| crystal | space group | case | theory | lowest direct Eg^QP (G0W0 from r2SCAN) [eV] | minimum direct gap minus fundamental gap from G0W0 on top of r2SCAN [eV] | lab value |
|---|---|---|---|---|---|---|
| Na3O(NO2) | Amm2 | - | G₀W₀@r²SCAN | 2.94 | 0.01 | - |
| C₂N₄Th | I4/mcm | start: r²SCAN | G₀W₀@r²SCAN | 3.65 | 0.07 | - |
| Br₂Zn | I4̄2d | - | G₀W₀@r²SCAN | 5.76 | 0.00 | - |
| H₂O₄RbTa | P31m | - | G₀W₀@r²SCAN | 6.16 | 0.54 | - |
| I₂Pb₃S₃Sn | P3m1 | start: r²SCAN | G₀W₀@r²SCAN | 1.35 | 0.00 | - |
| H₂KP | Imm2 | - | G₀W₀@r²SCAN | 4.34 | 0.00 | - |
| TaBO4 | I41/amd | - | G₀W₀@r²SCAN | 5.66 | 0.04 | - |
| Be2(BO3)F | R32 | - | G₀W₀@r²SCAN | 10.13 | 0.03 | - |
| TlAuCl4 | C2/c | start: r²SCAN | G₀W₀@r²SCAN | 3.02 | 0.00 | - |
| Ag₂KPS₄ | I4̄2m | - | G₀W₀@r²SCAN | 3.22 | 0.72 | - |
| CaSnN2 | R-3m | start: r²SCAN | G₀W₀@r²SCAN | 2.87 | 0.04 | band gap 2.3 eV (UV-vis diffuse reflectance) |
| Bi₂ClLuO₄ | P4/mmm | start: r²SCAN | G₀W₀@r²SCAN | 3.12 | 0.12 | - |
| BLi₃O₃ | P6₃/m | start: r²SCAN | G₀W₀@r²SCAN | 7.64 | 0.04 | - |
| Ruddlesden-Popper O₄Sr₂Ti | I4/mmm | - | G₀W₀@r²SCAN | 4.26 | 0.29 | - |
| Al₂As₄MgSi | I4̄ | - | G₀W₀@r²SCAN | 2.20 | 0.03 | - |
| BaGaH₅ | F4̄3m | start: r²SCAN | G₀W₀@r²SCAN | 4.40 | 0.09 | - |
| As₃LiSi₆ | Cc | start: r²SCAN | G₀W₀@r²SCAN | 1.33 | 0.14 | - |
| HO₃RbTe | P1̄ | - | G₀W₀@r²SCAN | 5.89 | 0.17 | - |
| NaGe2N3 | Cmc21 | - | G₀W₀@r²SCAN | 4.55 | 0.16 | - |
| Cl₆Hg₂Sn | C2/m | start: r²SCAN | G₀W₀@r²SCAN | 3.57 | 0.28 | - |
| ThZr(CN2)N2 | R3m | start: r²SCAN | G₀W₀@r²SCAN | 2.71 | 0.00 | - |
| SbSeBr | Pnma | - | G₀W₀@r²SCAN | 2.39 | 0.24 | - |
| B₅CRb | P4/nmm | - | G₀W₀@r²SCAN | 2.10 | 0.02 | - |
| ZrTiO4 | P2/c | - | G₀W₀@r²SCAN | 5.31 | 0.34 | ZrTiO4 (alloy, Pbcn): band gap 3.65 eV (diffuse reflectance at room temperature) |